Calculated properties

crystal  symmetry  case  functional  result  experiment
K3Mg4Se4Br3  Cmc21  -  r2SCANh  theoretical direct band gap 3.51 eV; density 2.96 g cm⁻³; ΔE vs. competing phases 43 meV/atom  -
vacancy-ordered double perovskite K2PtBr6  Fm-3m  -  DFT (PBE)  theoretical direct band gap 1.19 eV  -
inverse perovskite Ba3GeO  Pnma  -  r2SCAN+rVV10  theoretical direct band gap 0.45 eV  optical gap 0.58 eV (at an unstated temperature, by diffuse reflectance, on a polycrystal)
hexagonal Rb2PaTaSe6  P63mc  -  r2SCAN meta-GGA  theoretical direct band gap 0.19 eV; theoretical band gap in the presence of spin-orbit coupling 0.15 eV  -
tetragonal Ba2ZnF6  I4/mmm  -  HSE06 hybrid DFT  theoretical direct band gap 8.16 eV  -
orthorhombic Sc2Te3 (scandium sesquitelluride)  Fddd  -  HSE06 hybrid DFT  theoretical direct band gap 0.60 eV  -
cubic KClO4  F-43m  -  HSE06 hybrid DFT  theoretical direct band gap 7.14 eV  KClO4 (Pnma): band gap 6.0 eV (approximate value)
monoclinic AgAsP2S6  Pc  -  HSE06 hybrid DFT  theoretical direct band gap 2.69 eV  -
K2PtSe2  Immm  -  HSE06 hybrid DFT  theoretical direct band gap 2.63 eV; theoretical band gap in the presence of spin-orbit coupling 2.00 eV  -
RaCdSiTe4  P2  -  HSE06+D3  theoretical direct band gap 1.76 eV; density 5.78 g cm⁻³; ΔE vs. competing phases 97 meV/atom  -
rhombohedral Rb4BeP2  R-3m  -  r2SCAN meta-GGA  theoretical direct band gap 1.46 eV  -
CdB6O10  C2  -  HSE06 hybrid DFT  theoretical direct band gap 5.78 eV; density 3.09 g cm⁻³; ΔE vs. competing phases 68 meV/atom  -
rhombohedral RbGa15O23  R-3m  no spin  r2SCAN meta-GGA  theoretical direct band gap 2.02 eV  -
Rb2KLuBr6  P21/c  -  HSE06 hybrid DFT  theoretical direct band gap 5.59 eV  -
Cs5AuSe2  Imm2  -  HSE06 hybrid DFT  theoretical direct band gap 2.66 eV; density 3.69 g cm⁻³; ΔE vs. competing phases 40 meV/atom  -
tetragonal Ba3In2O6  I4/mmm  -  HSE06 hybrid DFT  theoretical direct band gap 2.84 eV  -
ScAl2N3  Cmc21  -  HSE06 hybrid DFT  theoretical direct band gap 4.20 eV; density 3.40 g cm⁻³; ΔE vs. competing phases 119 meV/atom  -
rhombohedral RuTc(PO4)3  R-3  -  r2SCAN meta-GGA  theoretical direct band gap 0.66 eV  -
Cs2Ba2PtPo2  R-3m  -  HSE06 hybrid DFT  theoretical direct band gap 1.92 eV  -
rhombohedral PbSnO3 (lead metastannate)  R3c  -  HSE06 hybrid DFT  theoretical direct band gap 3.60 eV  PbSnO3 (Fd-3m): band gap 2.8 eV (powder, UV-vis diffuse reflectance)
monoclinic LiH4BO4 (lithium tetrahydroxyborate)  C2  -  r2SCAN+rVV10  theoretical direct band gap 5.91 eV  -
monoclinic Li6NbPS8  Pm  -  HSE06 hybrid DFT  theoretical direct band gap 3.48 eV  -
tetragonal NaLi4F5  I4/mmm  -  r2SCAN meta-GGA  theoretical direct band gap 9.02 eV  -
tetragonal Rb2NiPtF6  I4/mmm  -  r2SCAN+U  theoretical direct band gap 2.45 eV  -
triclinic Na2Li3(N3)5  P-1  -  HSE06 hybrid DFT  theoretical direct band gap 5.40 eV  -
rhombohedral LaB3O6 (lanthanum metaborate)  R3  -  HSE06 hybrid DFT  theoretical direct band gap 7.34 eV; density 5.11 g cm⁻³; ΔE vs. competing phases 30 meV/atom  LaB3O6 (C2/c): density 4.2 g/cm³ (single crystal, X-ray density, X-ray diffraction)
trigonal Rb2BaHfGe2O8  P-3m1  -  r2SCAN meta-GGA  theoretical direct band gap 4.50 eV  -
orthorhombic SbSI (antimony sulphoiodide)  Pnma  -  HSE06+D3  theoretical direct band gap 2.32 eV; density 5.59 g cm⁻³; ΔE vs. competing phases -47 meV/atom  smallest direct gap 1.88 eV (paraelectric, along c, 298 K, E parallel to c, absorption edge), density 5.33 g/cm³ (308 K, X-ray)
monoclinic LaAlTiO5  C2/m  -  HSE06 hybrid DFT  theoretical direct band gap 3.74 eV  -
KSbSe2  Pm  -  HSE06 hybrid DFT  theoretical direct band gap 0.72 eV  -
rhombohedral LiLuTe2  R-3m  -  HSE06 hybrid DFT  theoretical direct band gap 3.17 eV; density 6.54 g cm⁻³; ΔE vs. competing phases -33 meV/atom  -
tetragonal NaBiW2O8 (sodium bismuth double tungstate)  I-4  -  HSE06 hybrid DFT  theoretical direct band gap 4.82 eV; theoretical band gap in the presence of spin-orbit coupling 3.71 eV; density 7.53 g cm⁻³; ΔE vs. competing phases 1 meV/atom  NaBiW2O8 (alloy, I41/a): band gap 3.47 eV (optical absorption), band gap 3.5 eV (300 K, optical transmission)